Task: estimate the evGW0 from r2SCAN result for monoclinic PSbSnZn (space group Cc).
Answer: smallest direct gap from eigenvalue self-consistent GW0 0.87 eV

Q: What does evGW0 from r2SCAN give for BaSr2O3 (space group P-3m1)?
A: The smallest direct gap from eigenvalue self-consistent GW0 is 5.09 eV.

When ZnS0.2Se0.8 (P63mc) is measured, the band gap is 2.84 eV (nanostructure, UV-vis absorption edge).
Q: What does evGW0 from r2SCAN give for tetragonal SSe4Zn5 (space group I-4m2)?
A: The smallest direct gap from eigenvalue self-consistent GW0 is 3.01 eV.

Q: What does evGW0 from r2SCAN give for tetragonal BeSe2Zn (space group I-42d)?
A: The smallest direct gap from eigenvalue self-consistent GW0 is 4.27 eV.

Task: estimate the evGW0 from r2SCAN result for tetragonal Br2ClNbO (space group P-421m).
Answer: smallest direct gap from eigenvalue self-consistent GW0 4.21 eV

Experimentally, P2SiZn (I-42d) has a smallest direct gap of 2.96 eV (chalcopyrite, 298 K, at Gamma).
Task: estimate the evGW0 from r2SCAN result for chalcopyrite P2SiZn (space group I-42d).
Answer: smallest direct gap from eigenvalue self-consistent GW0 2.23 eV

In the lab, AlN (F-43m) shows a smallest direct gap of 5.93 eV (film, spectroscopic ellipsometry).
Q: What does evGW0 from r2SCAN give for AlN (space group F-43m)?
A: The smallest direct gap from eigenvalue self-consistent GW0 is 6.50 eV.

Measurements on Al2GaN3 (alloy, P63mc) find a band gap of 4.87 eV (film, optical transmittance and reflectance).
Task: estimate the evGW0 from r2SCAN result for monoclinic Al2GaN3 (space group Cm).
Answer: smallest direct gap from eigenvalue self-consistent GW0 5.42 eV